DFT results

At the r2SCAN level, Hg4SnPb3S4 [P3m1, #156] shows a volume per atom of 28.7 Å^3/atom.

According to BEEF-vdW, SrPd2Zn [R-3m, #166] has a volume per atom of 22.7 Å^3/atom.

At the LDA level, Zn5Se3STe [Cm, #8] shows a volume per atom of 22.2 Å^3/atom.

According to HSE06, InGa3SbAs3 [Pm] has a volume per atom of 25.7 Å^3/atom.

According to GFN1-xTB (tight binding), Sn3Ge8Pb [P3m1, #156] (biaxially strained by -0.75% in the (11-20) plane) has a volume per atom of 27.3 Å^3/atom.

According to r²SCAN+rVV10, In2Ga4NP4As [P1] (+0.5% biaxial strain in the (100) plane) has a volume per atom of 20.4 Å^3/atom.

According to HSE06, Cd4SSeTe2 [R-3m, #166] (pressure: 1.5 GPa) has a volume per atom of 24.2 Å^3/atom.

According to PBEsol, Y2CoRu3P4 [C222, #21] (biaxially strained by +1% in the (001) plane) has a volume per atom of 15.0 Å^3/atom.

At the HSE06 level, 4H-metallic silver [P63/mmc, #194] (+2.4% strain applied along the [11-20] axis) shows a volume per atom of 17.8 Å^3/atom. When unstrained Ag (P63/mmc) is measured, the volume is 18.04 Å³/atom (diffraction).

According to PBEsol, CsNaHgS2 [I-4m2, #119] has a volume per atom of 27.0 Å^3/atom.

At the r²SCAN-L level, Co2NiZnN [P4/mmm, #123] shows a volume per atom of 10.5 Å^3/atom.

According to r2SCAN, rhombohedral barium bismuth oxide [R-3, #148] (biaxially strained by +2.25% in the (11-20) plane) has a volume per atom of 16.9 Å^3/atom. In experiments on unstrained BaBiO3 (R-3), the volume is 16.52 Å³/atom (diffraction).

At the LDA level, NbAlN2 [I41/amd, #141] shows a volume per atom of 9.6 Å^3/atom.

At the PET-OMAD-S (machine-learned potential) level, Ga2AlP2Bi [I-4m2, #119] shows a volume per atom of 23.5 Å^3/atom.

At the PET-MAD-S 1.6 (machine-learned potential) level, Cd2Zn2SSe3 [Amm2, #38] shows a volume per atom of 24.8 Å^3/atom.

At the HSE06 level, Sr2BiCl2 [I4/mmm, #139] shows a volume per atom of 32.7 Å^3/atom.